Computed values

| compound | space group | case | functional | remark | result | experiment |
|---|---|---|---|---|---|---|
| ScZr2In3 | Cmmm | (100) surface plane, film 13.2 angstroms in thickness | HSE06 hybrid DFT | - | average DOS within approximately ±0.2 eV of the Fermi level 0.641 states/eV per atom | - |
| Ta2NbSe3 | R32 | - | SevenNet-l3i5 (machine-learned potential) | - | volume 18 Å³ per atom | - |
| Ru7Rh2Pt5 | P3m1 | Au at the Pt position (site 2 of 5), 20% Au substitution | GGA-PBEsol | - | average DOS within approximately ±0.4 eV of the Fermi level 1.125 states/eV per atom | - |
| Ba2Mg4Sn3Sb | P-4m2 | Bi at the Sb position, 1 out of 4 | r2SCAN+SOC | doubtful | average DOS within approximately ±0.4 eV of the Fermi level 0.210 states/eV per atom | - |
| ordered HgSn0.5Si0.5As2 | I-4 | (100) surface plane, film 12.0 angstroms in thickness | HISS | - | ionisation energy 5.5 eV | - |
| SrMgAu2Ge2 | P-3m1 | (11-20) surface, 11.1 Å film | DFT-LDA | doubtful: it includes the strain energy of another functional's geometry | surface energy 1.0 J/m² | - |
| CuPd5AuSn | Amm2 | - | r2SCAN meta-GGA | - | volume 15 Å³ per atom | - |
| LaCo2AsN | Cmcm | (100) surface plane, film 5.6 angstroms in thickness | r2SCAN meta-GGA | - | surface energy 1.6 J/m² | - |
| CaNb11Au4 | Immm | dopants close together | PET-OMAD-S (machine-learned potential) | - | pairwise interaction energy ΔE_int (positive = repulsive) -0.516 eV | - |
| ordered GeTe0.5Se0.5 | P2/m | - | r2SCAN+rVV10 | doubtful: it includes the strain energy of another functional's geometry | mixing energy relative to GeTe and GeSe in the R-3m structure 7.470 meV per atom | - |
| CoPtSe4 | - | Ga at the Co position in a sheet, 1 out of 6 | HSE06 hybrid DFT | - | ΔE_sub -0.1 eV | - |
| MgLa2Sn9 | P4/mmm | neutral vacancy on the Sn sublattice (site 3 of 4), 24 atoms per supercell | r2SCAN+SOC | - | average DOS within approximately ±0.4 eV of the Fermi level 0.521 states/eV per atom | - |
| chalcopyrite-type ZGP | - | Ti at the Ge position, 1 out of 8 | r2SCAN0 | - | calculated largest gap near E_F 2.394 eV; calculated HOMO-LUMO energy gap ΔE_HL 2.394 eV | undoped ZnGeP2 (I-42d): band gap 2.0 eV (single crystal, absorption edge and electroreflectance) |
| ordered MgS0.2Te0.8 | I-4m2 | (100) surface plane, film 6.7 angstroms in thickness | HSE06 hybrid DFT | doubtful: the cells may differ in a second way, such as a distortion that only some of them made, so their differences needn't come from the stated change | calculated VBM–CBM gap 2.9 eV | - |
| KTlS | P21/m | (100) surface plane, film 16.7 angstroms in thickness | GGA-PBEsol | - | surface energy 0.2 J/m² | - |
| La4AsPTe2 | Pmm2 | - | HSE06 hybrid DFT | - | longitudinal sound speed in the polycrystalline material 4.299 km/s; shear sound speed (polycrystalline) 2.442 km/s; Debye temperature from elastic constants 257.0 K | - |
| NbPtGe | P-6m2 | - | DFT-LDA | - | average DOS within approximately ±0.2 eV of the Fermi level 0.720 states/eV per atom; mean Fermi speed 3.559 10⁵ m/s | - |
| ZnAl3 | P4/mmm | (110) surface plane, film 10.0 angstroms in thickness | r2SCAN+D3(BJ)-ATM | - | surface energy 1.2 J/m² | - |
| CdI2-type hafnium diselenide | - | atomically thin sheet, 4L | LDA+SOC | - | electron affinity (EA) 5.3 eV | - |
| ordered Hf0.5Zr0.5In0.5Al0.5 | P4mm | Ge at the Al position, 1 out of 8 | OFR2 | - | average DOS within approximately ±0.4 eV of the Fermi level 0.643 states/eV per atom | - |
| Mg7YZn5 | C2 | Cd at the Zn position (12-fold site), 1 out of 10 | GGA-PBEsol | - | ΔE_sub 0.0 eV | - |
| Ba3Pt7B2 | C2/m | Ga substituting for B, 1 in 6 | HSE06 hybrid DFT | - | average DOS within approximately ±0.4 eV of the Fermi level 0.224 states/eV per atom | - |
| Sr2Rh2GeSi | P4mm | Eu substituting for Sr (next to 4 Rh and 4 Si), 1 in 8 | HISS | - | average DOS within approximately ±0.4 eV of the Fermi level 0.394 states/eV per atom; spin polarisation near the Fermi level -3.70 %; net spin magnetization integrated over the cell 7.357 μB; largest local magnetic moment (spin contribution) 7.027 μB | - |
| Ti4AuAg | P4/mmm | neutral Ag-on-Ti antisite (next to 4 Ag and 8 Ti), 24-atom cell | r2SCAN meta-GGA | - | average DOS within approximately ±0.4 eV of the Fermi level 0.741 states/eV per atom | - |